| compound | space group | case | theory | remark | result | experiment |
|---|---|---|---|---|---|---|
| Si4Ge3Sn | P3m1 | neutral Si vacancy (next to 4 Si), 32-atom cell | r2SCAN | - | mean radial displacement of the defect's first coordination shell (positive outward) -0.570 angstrom; maximum displacement of a host atom from its unrelaxed position 2.000 angstrom | - |
| ordered WS<sub>0.5</sub>Se<sub>1.5</sub> | P3m1, no. 156 | - | rev-vdW-DF2 | - | unit-cell parameter a 3.268 angstrom; cell length c 12.92 angstrom | - |
| Al2AsSb | R3m | Si substituting for Al (next to 1 As and 3 Sb), 1 in 14 | PBEsol | - | calculated maximum gap around the Fermi energy 0.564 eV; calculated energy gap between occupied and unoccupied states 0.000 eV | - |
| RuVTiC | P-3m1, no. 164 | - | r²SCAN+SOC | - | electronic DOS in a window of about ±0.4 eV centered on the Fermi energy 0.649 states/eV per atom | - |
| RhMo | P-6m2, no. 187 | (11-20) surface, 8.2 Å film | PBE | - | work function 4.47 eV | - |
| β-germanium(IV) nitride | P6<sub>3</sub>/m, no. 176 | (0001) surface, 6.2 Å film | PBE0@PBE | - | calculated E<sub>gap</sub> 3.04 eV | - |
| FeMgF<sub>4</sub> | - | (100)-oriented film, about 10 Å thick ({110} on the underlying tetragonal axes), with Cl for the outermost F | PBEsol | - | work function 6.08 eV | - |
| YScGeSiO7 | P1 | - | PBE | - | ρ 4.035 g/cm3; mean nearest-neighbour distance 1.781 angstrom; unit-cell parameter a 4.837 angstrom; lattice constant b 5.551 angstrom; cell length c 5.615 angstrom; mean interatomic distance between yttrium and its 6 nearest neighbouring atoms 2.302 angstrom | - |
| Pd<sub>3</sub>Ti<sub>2</sub> | Cmcm, no. 63 | (0 0 1) surface, 6.8 Å film | PBE | doubtful: it includes the strain energy of another functional's geometry | specific surface energy 1.61 J/m² | - |
| Ga<sub>2</sub>ZnLi<sub>6</sub> | C2/m, no. 12 | - | RPBE | doubtful: it includes the strain energy of another functional's geometry | heat of formation -0.17 eV/atom | - |
| silicon dioxide | - | (110)-oriented film, about 9 Å thick, with S for the outermost O | PBEsol | - | mean nearest-neighbour distance 1.805 angstrom; distance between the outermost atomic planes 9.513 angstrom; distance from a substituted site to the nearest host atom in the film 2.121 angstrom | - |
| magnesia | - | (0 0 1) surface, 17.0 Å film | PBE | - | calculated minimum direct energy gap 3.633 eV | bulk MgO (Fm-3m): band gap = 7.8 eV |